Formula; Symmetry; Theory; Result; observed
Cu2B2Se3S; C2; hybrid DFT (HSE06); "calculated least direct gap 2.36 eV; calculated band gap with spin-orbit coupling 2.33 eV; density 5.34 g/cm³; energy above competing phases 6 meV/atom"; -
Mg2VN3; Cc; hybrid DFT (HSE06); calculated least direct gap 3.00 eV; -
Mg2CdSeS2; Cmc2_1; hybrid DFT (HSE06); calculated least direct gap 3.44 eV; -
BaIn2Te4; Cccm; hybrid DFT (HSE06); "calculated least direct gap 1.83 eV; calculated band gap with spin-orbit coupling 1.39 eV"; -
HgCd4Se5; R3m; hybrid DFT (HSE06); calculated least direct gap 0.98 eV; -
Sc2Se3; Fddd; r2SCANh; "calculated least direct gap 1.54 eV; calculated band gap with spin-orbit coupling 1.37 eV; density 4.48 g/cm³"; band gap 2.13 eV, density 4.55 g/cm³ (Sc2S3 type, orthorhombic, 298 K)
Ca4LaO(BO3)3; Cm; hybrid DFT (HSE06); calculated least direct gap 6.07 eV; -
AgCd2AlTe4; I-42m; hybrid DFT (HSE06); calculated least direct gap 1.82 eV; -
Sr2InTaO6; P2_1/c; hybrid DFT (HSE06); "calculated least direct gap 6.01 eV; calculated band gap with spin-orbit coupling 5.86 eV; density 7.04 g/cm³; energy above competing phases -40 meV/atom"; band gap 3.84 eV (powder, diffuse reflectance)
Mn2Ge3O8; C2/m; r2SCAN+U+rVV10; "calculated least direct gap 2.26 eV; calculated band gap with spin-orbit coupling 2.26 eV"; -
HgAs2O6; P-31m; hybrid DFT (HSE06); "calculated least direct gap 3.44 eV; calculated band gap with spin-orbit coupling 2.54 eV"; -
MgAl2Se4; R-3m; HSE06+D3; "calculated least direct gap 2.26 eV; calculated band gap with spin-orbit coupling 2.12 eV; density 4.08 g/cm³; energy above competing phases 43 meV/atom"; -